Simulation summary

| crystal | symmetry | system | functional | remark | top optical phonon [cm⁻¹] | experiment |
|---|---|---|---|---|---|---|
| MgHgTe2 | P-4m2 | biaxially strained by -1% in the (001) plane | HSE06 | without LO-TO splitting | 256 | - |
| WFeCoSi | F-43m | - | HSE06 | without LO-TO splitting | 296 | - |
| Pb4SnTe5 | Immm | - | PBEsol | without LO-TO splitting | 115 | - |
| β-molybdenum disilicide | - | - | PET-OMat-S+D3(BJ) (machine-learned potential) | without LO-TO splitting | 433 | MoSi2 (I4/mmm): highest zone-centre phonon = 440 cm⁻¹ (Raman scattering) |
| chromium disulfide (CrS2) | Pa-3 | - | MACE-MPA-0 (machine-learned potential) | without LO-TO splitting | 283 | - |
| Ga4P3As | P3m1 | biaxially strained by +1% in the (11-20) plane | PBEsol | without LO-TO splitting | 366 | - |
| Si3Ge7 | R3m | - | PET-OMAD-S (machine-learned potential) | without LO-TO splitting | 466 | - |
| InGaAl4Sb6 | P3m1 | - | PET-MAD-S 1.6 (machine-learned potential) | without LO-TO splitting | 323 | - |
| WSeTe | C2/m | -2% biaxial strain in the (100) plane | rVV10 | without LO-TO splitting | 278 | - |
| carbon dioxide (CO2) | R-3m | under an applied pressure of 3 GPa | HSE06+D3 | without LO-TO splitting | 2410 | CO2 (alpha-CO2 (cubic), Pa-3): highest zone-centre phonon = 2344 cm⁻¹ (film, 65 K, infrared transmission spectroscopy) |
| KLiPdF6 | P312 | with the lattice vectors of RbLiPdF6 | r²SCAN | without LO-TO splitting | 602 | - |
| Ca2SrI6 | P-62m | - | vdW-DF2 | without LO-TO splitting | 139 | - |